{"formula": "Mg2Sc3GaO8", "sg": "Cm", "case": "S substituting for O (site 5 of 8), 1 in 16", "xc": "hybrid DFT (HSE06)", "computed width of the largest electronic gap close to EF [eV]": 4.237, "computed E_LUMO − E_HOMO [eV]": 4.237}
{"formula": "ordered Ta0.5Nb0.5WSe4", "sg": "P3m1", "case": "neutral V_Se defect (site 1 of 8), 36-atom supercell, elemental reference states", "xc": "rev-vdW-DF2", "remark": "doubtful: it includes the strain energy of another functional's geometry", "formation energy E_f [eV]": 2.7}
{"formula": "vanadium oxide (V2O3)", "sg": "C2/m", "case": "(100)-oriented surface, 5.0 Å thick film", "xc": "DFT (PBEsol)", "specific surface energy [J m-2]": 1.1}
{"formula": "hafnium zirconium tungsten carbide (HfZr3WC5)", "sg": "R3m", "case": "neutral Hf_Zr defect (site 2 of 3), 30-atom supercell, elemental reference states", "xc": "DFT (LDA)", "remark": "doubtful: it includes the strain energy of another functional's geometry", "formation energy E_f [eV]": -0.2}
{"formula": "ilmenite-type ZnSnO3", "sg": "R-3", "xc": "GW (G0W0@r2SCAN)", "computed width of the largest electronic gap close to EF [eV]": 3.534, "computed E_LUMO − E_HOMO [eV]": 3.534, "experimental value": "optical gap = 3.7 eV (at an unstated temperature, by optical absorption)"}
{"formula": "intermetallic FeGa", "sg": "R-3m", "xc": "DFT (PBEsol)", "DOS within ~0.4 eV of EF [states/eV per atom]": 0.749, "spin polarisation of the electronic states near the Fermi level [%]": -30.50, "highest spin magnetic moment among all atomic sites [Bohr magnetons]": 2.064}
{"formula": "intermetallic MgNiIn5", "sg": "P4/mmm", "xc": "DFT (PBEsol)", "DOS within ~0.4 eV of EF [states/eV per atom]": 0.435}
{"formula": "aluminum telluride (Al2Te5)", "sg": "I4/m", "xc": "r2SCAN+D3(BJ)", "CBM effective mass [m₀]": 0.45}
{"formula": "intermetallic PtPd3Bi8(0001) slab", "sg": "R-3", "case": "3.9 Å thick film", "xc": "HISS", "remark": "doubtful", "DOS within ~0.2 eV of EF [states/eV per atom]": 0.197}
{"formula": "zirconium tantalum molybdenum carbide (Zr2Ta2MoC5)", "sg": "C2/m", "xc": "MS-B86bl", "DOS within ~0.4 eV of EF [states/eV per atom]": 0.283}
{"formula": "ZrTa5Ru6", "sg": "P2/m", "case": "(001) surface, 6.8 Å film", "xc": "HISS", "DOS within ~0.2 eV of EF [states/eV per atom]": 0.451}
{"formula": "Nb2WS4Se2", "sg": "Cm", "case": "two-dimensional structure, 1L", "xc": "DFT (r2SCAN)", "remark": "doubtful", "E_vac − EF [eV]": 6.1}
{"formula": "ordered Cs0.5K0.5MgSb0.5As0.5", "sg": "Imm2", "xc": "DFT (r2SCAN)", "CBM effective mass [m₀]": 0.18}
{"formula": "LaCoPbGeSi", "sg": "Imm2", "xc": "DFT (PBEsol)", "transverse sound velocity vt of the polycrystalline aggregate [km/s]": 2.405, "Debye temperature from elastic wave velocities [K]": 293.6}
{"formula": "CdZnS2", "sg": "Pmm2", "case": "neutral Cd vacancy (site 2 of 2), 24-atom cell", "xc": "hybrid DFT (HSE06)", "remark": "doubtful: the moment doesn't fit the electron count, so bands are partly filled on this k-mesh", "computed width of the largest electronic gap close to EF [eV]": 1.817, "computed E_LUMO − E_HOMO [eV]": 0.000, "M_tot per cell [Bohr magnetons]": 1.5, "highest spin magnetic moment among all atomic sites [Bohr magnetons]": 0.416}
{"formula": "cobalt zirconium silicide (Co2ZrSi2)", "sg": "I4/mmm", "case": "Be_Co defect, 1 of 10 replaced", "xc": "hybrid DFT (HSE06)", "DOS within ~0.4 eV of EF [states/eV per atom]": 0.314}
{"formula": "strontium platinum gallium germanide (Sr3PtGa3Ge2)", "sg": "P-62m", "case": "(10-10)-oriented surface, 6.2 Å thick film", "xc": "DFT (r2SCAN)", "DOS within ~0.2 eV of EF [states/eV per atom]": 0.861}
{"formula": "ordered InP0.5As0.25Sb0.25", "sg": "P-4m2", "case": "Bi_Sb defect, 1 of 4 replaced", "xc": "DFT (r2SCAN)", "computed E_LUMO − E_HOMO [eV]": 0.034}
{"formula": "CaSb2O4", "sg": "C2/m", "case": "two-dimensional structure, 2 layers thick", "xc": "r2SCAN+D3(BJ)", "CBM effective mass [m₀]": 0.71}
{"formula": "ordered Sc0.4In0.2Ga0.4N(100) slab", "sg": "C2/m", "case": "10.4 Å thick film", "xc": "DFT (r2SCAN)", "IP [eV]": 5.0}
{"formula": "indium gallium phosphide (In2GaP3)", "sg": "Pmn2_1", "case": "neutral P_In defect (site 1 of 2), 24-atom supercell", "xc": "DFT (r2SCAN)", "average outward relaxation of the first-neighbor shell around the defect [angstrom]": -0.092, "maximum host-atom displacement [angstrom]": 0.367}
{"formula": "Ag7Cu3", "sg": "P4/mmm", "case": "(110) surface, 8.1 Å film", "xc": "r2SCAN+SOC", "DOS within ~0.2 eV of EF [states/eV per atom]": 0.318}
{"formula": "copper gold fluoride (CuAuF5)", "sg": "C2/c", "case": "O_F defect (next to 1 Au), 1 of 20 replaced", "xc": "HSE06+D3(BJ)", "computed width of the largest electronic gap close to EF [eV]": 2.517, "computed E_LUMO − E_HOMO [eV]": 2.517, "M_tot per cell [Bohr magnetons]": 5, "highest spin magnetic moment among all atomic sites [Bohr magnetons]": 0.870}
{"formula": "intermetallic Ir3Co(11-20) slab", "sg": "R-3m", "case": "8.0 Å thick film", "xc": "DFT (PBEsol)", "net magnetic moment μ [Bohr magnetons per atom]": 0.4}
{"formula": "Heusler TaCo2Al", "case": "Li_Al defect, 1 of 8 replaced", "xc": "hybrid DFT (HSE06)", "substitution energy [eV]": 2.9}
{"formula": "CeCuOTe", "sg": "P4/nmm", "xc": "DFT (PBEsol)", "unit cell dimension a [angstrom]": 4.031, "lattice parameter c [angstrom]": 9.216, "density [g/cc]": 7.701, "avg. NN distance rNN [angstrom]": 2.481, "mean bond length at the Te site for 4-fold coordination [angstrom]": 2.621, "experimental value": "a = 4.15 Å (single crystal, 153 K, single-crystal X-ray diffraction)"}
{"formula": "LaFI2", "sg": "P6_3/mmc", "xc": "SevenNet-0+D3(BJ) (machine-learned potential)", "bulk modulus K [GPa]": 20}
{"formula": "ordered Ta0.5Nb0.5As", "sg": "Imm2", "case": "biaxially strained by -2.4% in the (001) plane (tetragonal {001})", "xc": "DFT (PBEsol)", "unit cell dimension a [angstrom]": 3.344, "lattice constant b [angstrom]": 3.363, "lattice parameter c [angstrom]": 11.93}
{"formula": "titanium rhodium silicide (TiRhSi)", "case": "(100)-oriented film, approximately 12 Å thick, with Ta on the outermost Ti sites", "xc": "DFT (r2SCAN)", "E_vac − EF [eV]": 3.7}
{"formula": "SiC2N4", "sg": "Pn-3m", "xc": "hybrid DFT (HSE06)", "unit cell dimension a [angstrom]": 6.635, "density [g/cc]": 1.229, "avg. NN distance rNN [angstrom]": 1.267, "mean bond length at the Si site for 4-fold coordination [angstrom]": 1.674}
{"formula": "Hf2Ni2Au", "sg": "P4/mbm", "xc": "MS-PBEl", "DOS within ~0.2 eV of EF [states/eV per atom]": 0.505}
{"formula": "hafnium zirconium cobalt arsenide (HfZrCoAs)", "sg": "P2_1/m", "xc": "HISS", "computed energy band gap [eV]": 0.0}